DFT results

Task: estimate the r2SCAN+rVV10 result for the band of the Si-H stretch of SiH bonded to three Si (2 modes per cell) at the reacting site before the step BH3(g) + H* → BH2* + H2(g) (at a surface Si atom) on Si(001)(2×1)-H (2.4 nm² cell).
Answer: intensity-weighted average harmonic wavenumber 2154 cm⁻¹, anharmonic wavenumber ν̃_anh (Morse approximation) 2073 cm⁻¹ and harmonic wavenumber after deuteration (H → D) 1549 cm⁻¹

Task: estimate the PBE0-D3(BJ) result for the gas-phase reaction Zn(OMe)2 + HF → ZnF(OMe) + MeOH (remark: not checked against measurements; the saddle lies below the separated products; the reactants first form a complex; the barrier from the reactants' complex may be much higher).
Answer: Δ‡H (one step, 298 K, from separated reactants) -53.0 kJ/mol and activation entropy ΔS‡ at 298 K and 1 bar, elementary step, referenced to the isolated reactants -139 J/(mol K)

Task: estimate the ωB97M-V//ωB97X-D3(BJ) result for the gas-phase dissociation GaBr3(NCMe)⁺ → GaBr3 + MeCN⁺ (NCMe: acetonitrile) (remark: not checked against measurements).
Answer: dissociation energy at 0 K 3.54 eV

Task: estimate the ωB97X-D3(BJ) result for gaseous [AlMe2Cl]2 (name: chlorodimethylaluminium dimer).
Answer: Hirshfeld charge on each Al atom 0.45 e, least positive partial charge on a single methyl ligand from Hirshfeld population analysis -0.19 e, most positive sum of stockholder (Hirshfeld) atomic charges over one methyl ligand -0.18 e and Hirshfeld charge on each Cl atom -0.08 e

Q: What does r2SCAN on HSE06 geometries give for interstitial N in wurtzite ZnO in P63mc (charge +1, spin 1, about Cs symmetry, nucleus: O with 4 Zn at 1.92 to 1.98 Å, 2.95 Å from the atom with the most spin, mean of 2 alike)?
A: The eQV_zz/h at the ¹⁷O nucleus is -0.92 MHz and the net spin within the atom's Voronoi cell is 0.028 electrons.

Task: estimate the DFT (PBEsol) result for rock salt GaN (stress-free) (remark: the same calculation in r2SCAN+rVV10 missed its lab check).
Answer: relative energy (wurtzite phase = 0) 860.5 meV per formula unit

Task: estimate the RPBE on r2SCAN+rVV10 geometries result for a wurtzite Al0.67Sc0.33N(0001) capacitor with Ti-terminated TiB2(0001) electrodes under short-circuit boundary conditions (8 cation planes thick, ordered alloy with zigzag chains of the rarer cation, AlB2-type TiB2 strained to fit the film, abrupt single-domain model) (remark: the same calculation in r2SCAN+rVV10 missed its lab check; the electrode is strained by up to 6.8%; sensitive to spin; includes any change in the interface's bonding).
Answer: change in electron Schottky barrier height on polarization reversal (P away from minus toward the electrode) -1.07 eV

Task: estimate the rev-vdW-DF2 result for a single As-for-Al substitution 2.5 Å under the mixed Al–Sc termination of Al3Sc(111).
Answer: h_As above the clean-surface top atomic plane -2.55 angstrom, off-centre displacement of the arsenic atom 0.06 angstrom, d_min(As–Sc) 2.71 angstrom, d_min(As–Al) 2.90 angstrom, net charge on arsenic (Bader partitioning) -1.38 e and maximum host-atom displacement Δr_max 0.19 angstrom

Task: estimate the r2SCAN on rescaled PBEsol geometries result for a free-standing 1.76 nm thick (100) film of platinum in Fm-3m (9 atomic layers) (remark: not checked against measurements).
Answer: formation energy per atom relative to the parent bulk crystal at 0 K 0.222 eV atom⁻¹ and excess energy normalized by the nominal surface area at 0 K 2.06 J m⁻²

Task: estimate the HSE06 on r2SCAN+rVV10 geometries result for rock salt GaN with Sc on 37.5% of the cation sites (stress-free, one quasi-random Ga30Sc18N48 cell) (remark: this method missed its lab check).
Answer: computed energy gap (counting any defect levels) 2.8 eV

Task: estimate the B2GP-PLYP-D3(BJ)//ωB97X-D3(BJ) result for gaseous SiH3(iPr) (name: isopropylsilane) (remark: not checked against measurements).
Answer: IP_vert 10.31 eV and IP_ad 9.25 eV

Q: What does transition-state theory on r2SCAN+rVV10 give for the reaction N-[C3H7Cl2Si]* + Hf(NMe2)4 → N-Hf(NMe2)3* + [C3H7Cl2Si]NMe2 (Hf(NMe2)4 = tetrakis(dimethylamido)hafnium) at a full inhibitor layer of trichloro(propyl)silane (bound by Si(nPr)Cl3 + H* → SiC3H7Cl2* + HCl; 2.6 per nm²) on amorphous Si3N4 with surface densities of 4.3 NH2 and 4.3 NH per nm² (1.16 nm² cell, gas at 10 Pa) (remark: not checked against measurements; from a constrained structure, not a true saddle; its edge-sharing tetrahedra may be unusually reactive; one patch of a glass that a learned potential made; the slab has a lower form; with estimated vibrations)?
A: The log10 of the prefactor of the reaction from the adsorbed state in s⁻¹ at 250 °C is 8.6 and the log10 of the rate constant from the adsorbed state in s⁻¹ at 250 °C is -45.5.

Task: estimate the r2SCAN ΔSCF on r2SCAN+rVV10 geometries result for an F atom (bonded to In of the surface) of reacted F2 (split into F (on P) and F (on In)) on clean InP(110) slab (coverage 0.68 per nm²) (remark: not checked against measurements; other products may be lower).
Answer: ΔBE(F 1s) vs. F bonded to F in F2(g) -9.34 eV, initial-state contribution to the F 1s core-level shift relative to F bonded to F in gas-phase F2 -5.72 eV and F 1s binding-energy shift due to final-state effects (relative to F bonded to F in F2 gas) -3.62 eV

Q: What does r2SCAN-D4/SMD//B3LYP-D4 give for the aqueous cleavage of the Si-O bond of SiH-O at a corner of the cage Si4O6, whose other corners bear H (a cluster model of hydrogen silsesquioxane) by HF (3 further explicit waters, etchant at 1 mol/L, associative path) (remark: this method missed its lab check)?
A: The ΔG‡(25 °C, largest rise from reactants or any earlier minimum) is 35.1 kJ/mol and the log10 of the reaction rate per bond in 1/s from the Eyring equation at 25 °C with 1 M etchant is 6.6.

Task: estimate the r2SCAN on r2SCAN+rVV10 geometries result for a C atom (bonded to 3 H and C) of intact adsorbed acetic acid on bare monoclinic ZrO2(-111) (coverage 0.75 per nm²) (remark: at best metastable, as a reacted form is lower).
Answer: Bader effective charge of carbon in the ground state -0.05 e, Bader charge on C in the core-hole state, including the charge of the hole -1.12 e and adsorbate Bader electron gain in the core-hole state (overstates charge transfer) 0.22

Task: estimate the a collision-limit estimate on ωB97M(2)//PBE0-D3(BJ) with Lindemann falloff result for the gas-phase reaction Ir(EtCp)(chd) → Ir(cyclo[C(CH2)CHCHCHCH])(chd) + CH3 (chd: 1,3-cyclohexadiene) (remark: not checked against measurements).
Answer: log10 of the upper-bound rate coefficient in s⁻¹ (300 °C, 100 Pa N2 buffer gas) -12.3

Q: What does transition-state theory on ωB97M(2)//PBE0-D3(BJ) give for the gas-phase reaction SbH2(OSiMe3) → SbH + SiMe3(OH) (remark: not checked against measurements; the products need a change of spin)?
A: The base-10 logarithm of the high-pressure limiting rate constant (in s⁻¹) at 200 °C is -9.6, the base-10 logarithm of the high-pressure limiting rate constant (in s⁻¹) at 300 °C is -5.6 and the base-10 logarithm of the high-pressure limiting rate constant (in s⁻¹) at 400 °C is -2.7.

Experiment gives RhF5 (P21/c) a volume of 13.83 Å³/atom (diffraction).
Q: What does rev-vdW-DF2 give for RhF5 in P21/c (remark: open d shells are described poorly without a U)?
A: The atomic volume is 14 Å^3/atom.

Q: What does DFT (r2SCAN) give for an O atom (neighbours Zn at 1.94 Å (which has 4 O), In at 2.09 Å (5 O), In at 2.10 Å (5 O)) in amorphous In-Ga-Zn oxide (In:Ga:Zn = 3:2:1) (defect-free, quenched sample 2) (remark: not checked against measurements; a learned potential made the glass)?
A: The initial-state O 1s core-level binding energy shift relative to the O average in the defect-free film is -0.30 eV.

Q: What does ωB97M-V/SMD//B3LYP-D4 give for acid hydrolysis of the Ga–P bond in the GaP cluster model Ga(OH)2(H2O)-PH2 by aqueous H3O⁺ (no further explicit waters, etchant at 1 mol/L, hydrolysis) (remark: this method missed its lab check; includes the metal's uptake of water; the metal may hold too few waters; with so few waters the separated reactants lie too high, so the etchant seems too reactive)?
A: The electronic energy change on forming the reactant complex from the isolated reactants is -105.0 kJ/mol, the electronic energy of the first transition state relative to the separated reactants (2 H transfers) is -9.8 kJ/mol, the electronic energy of the intermediate relative to the separated reactants (with the bond whole and no new group other than water on the metal) is -79.4 kJ/mol, the electronic energy of the second transition state (Ga–P bond breaking) with respect to the isolated reactants is -69.7 kJ/mol and the Eel(product complex) − Eel(separated reactants) is -74.6 kJ/mol.

Q: What does DD-PBE0 on HSE06 geometries give for Si on In's site next to interstitial O in bixbyite In2O3 in Ia-3 (charge +2, spin 1/2, on the In site with 6 O at a mean 2.19 Å, about C1 symmetry)?
A: The net spin magnetization summed over all In sites is 0.00 electrons, the net spin magnetization summed over all O sites is 1.01 electrons and the net spin magnetization summed over all Si sites is -0.01 electrons.

Q: What does detailed balance with unit sticking on rev-vdW-DF2 give for H2 adsorbed on Si-terminated hexagonal MoSi2(10-11) (remark: this method missed its lab check on binding energies)?
A: The log10 of the desorption rate constant in s⁻¹ at 200 °C is 11.3, the log10 of the desorption rate constant in s⁻¹ at 300 °C is 11.3 and the log10 of the desorption rate constant in s⁻¹ at 400 °C is 11.2.

Task: estimate the B2GP-PLYP-D3(BJ)//ωB97X-D3(BJ) result for the gas-phase ion-pair formation e⁻ + Mo(CO)2(PF3) → Mo(CO)2⁺ + PF3⁻ + e⁻ (remark: not checked against measurements).
Answer: thermochemical threshold Eth(0 K) 10.15 eV

Q: What does rev-vdW-DF2 give for the surface reaction CH2CNHCH_ads → CH2CNHC_ads + H_ads on single-crystal Ru(0001)?
A: The length of the breaking C-H bond in the transition state is 1.46 angstrom, the modulus of the imaginary harmonic frequency of the transition structure on a rigid slab is 731 cm⁻¹, the q_Bader(ads) at the TS is -0.78 e and the ZPVE correction to the forward barrier height is -0.14 eV.